DFT results

trigonal Ru1 Ta3 W2 (#156) | MS2 | volume per atom 16.1 Å³ per atom
monoclinic Ca4 Cd1 Cu1 O6 (#12) | MACE-MPA-0 (machine-learned potential) | volume per atom 13.8 Å³ per atom
Y6MoO12 (R-3), -3% uniaxial strain along [11-20] | DFT-r2SCAN | min. optical phonon freq. at Γ (imag. as negative) 108.5 1/cm | mean electronic dielectric constant ε∞ 4.461 | directionally averaged long-wavelength refractive index 2.112
tetragonal K2 Ni1 O2 Se2 Sr2 (#139) | DFT-PBEsol | stiffness matrix element C13 39.24 GPa | stiffness matrix element C33 76.17 GPa | stiffness matrix element C44 26.87 GPa | VRH Poisson's ratio 0.335
Ga4N3As (P3m1), +3% uniaxial strain along [1-100], other dimensions held | DFT-PBEsol (remark: without LO-TO splitting) | ω_max(Γ) 614 1/cm
tetragonal Ga1 Mo1 Nb1 Ti1 (#99) | r2SCAN+rVV10 | density of states within about 0.2 eV of the Fermi energy 0.398 states/eV per atom | average band velocity magnitude at EF 3.242 10⁵ m/s
rhombohedral Au3 S3 Ta1 Te1 (#160) | BEEF-vdW | conduction-band effective mass 0.25 m_0
trigonal C1 Nb1 Sn1 Zr1 (#164) | DFT (LDA) | volume per atom 16.3 Å³ per atom
monoclinic As2 Ba1 O8 Ti1 (#12) | DFT-PBEsol | ΔEf -2.15 eV/atom
trigonal Au2 In1 Pd1 Sb1 (#156) | DFT (LDA) | ΔEf -0.14 eV/atom
orthorhombic Hf1 O3 Zn1 (#38) | PBE0+SOC | calculated Eg^dir 5.191 eV
monoclinic Ge2 S5 Sb1 Sc1 (#8) | MS2 (remark: doubtful: it includes the strain energy of another functional's geometry) | ΔEf -0.73 eV/atom
YScZn6 (P4/mmm) | MACE-MPA-0 (machine-learned potential) | bulk modulus B 71 GPa
HgZnSTe (I212121) | PET-MAD-S 1.6+D3(BJ) (machine-learned potential) | volume per atom 26.4 Å³ per atom
CaPd2P2 (P4/mmm) | DFT-PBEsol | bulk resistivity × MFP, basal plane 16.69 10⁻¹⁶ Ω m² | ρ0λ along c 13.59 10⁻¹⁶ Ω m² | VRH Poisson's ratio 0.331 | polycrystalline longitudinal elastic wave velocity vl 5.321 km s⁻¹ | polycrystalline transverse sound velocity 2.675 km s⁻¹ | Debye characteristic temperature from elastic data 351.0 K [experimental value: CaPd2P2 (I4/mmm): Debye temperature = 278 K (single crystal, calorimetric, relaxation calorimetry)]
MgLuAlO4 (Imma), +1% uniaxial strain along [010] | DFT-HSE06 | calculated Eg^dir 4.992 eV
SrLaSi2 (Cmcm) | DFT-r2SCAN | volume per atom 27.0 Å³ per atom
orthorhombic Al2 Ni1 Sc1 (#63) | DFT-PBEsol | electron-phonon resistivity at 300 K 18.6 μΩ·cm
Ti2CSi (Pmn21) | PET-OMat-S (machine-learned potential) | min. optical phonon freq. at Γ (imag. as negative) 169.6 1/cm
monoclinic Co1 Ga2 Ru1 (#12) | SOGGA11 | volume per atom 13.3 Å³ per atom
MnTe (P63mc), on the lattice of CdTe | DFT (LDA) | calculated band gap 0.26 eV [experimental value: MnTe (P63mc): band gap = 2.5 eV (film, 100 nm, Tauc plot from transmittance and reflectance)]
Al2Si2O7 (C2/m) | DFT-PBEsol | polycrystalline transverse sound velocity 4.899 km s⁻¹ | Debye characteristic temperature from elastic data 763.3 K
KAg2SbCl6 (R-3) | PET-MAD-S 1.6 (machine-learned potential) | volume per atom 30.3 Å³ per atom
triclinic Al2 N3 P3 Si2 Sr2 (#1) | PET-OMAD-S (machine-learned potential) | volume per atom 16.7 Å³ per atom